Simulation summary

1. NbSn2ScO6 [No. 38]: RPBE (remark: doubtful: it includes the strain energy of another functional's geometry) formation energy per atom -2.1 eV atom⁻¹
2. RbScHf2O6 [Amm2], at 5 GPa: PBE (remark: doubtful) effective mass of electrons 1.92 m0
3. In3BP4 [No. 215]: LDA effective mass of electrons 0.28 m0
4. Ni6FeMn [No. 123], (100) in-plane biaxial strain of +0.5%: PBE (remark: doubtful) lattice strain Δd/d0 of the (100) planes -0.618 %
5. Zn2MgO3 [No. 156], at 12 GPa: rev-vdW-DF2 calculated Eg (direct) 1.388 eV [experimental value: Zn2MgO3 (alloy, P63mc): band gap 3.99 eV (film, optical transmission)]
6. hafnium silicate [No. 216]: LDA effective mass of electrons 0.65 m0
7. AgAl [Pm], +3% biaxial strain in the (001) plane: r2SCAN a 5.765 Å, unit-cell parameter b 3.023 Å, c lattice constant 7.757 Å, ρ_calc 6.630 g/cm3, mean nearest-neighbor separation 2.775 Å, minimum distance from Ag to its nearest neighbors 2.710 Å
8. Ga3InO6 [No. 8], (010) in-plane biaxial strain of -3%: LDA effective mass of electrons 0.21 m0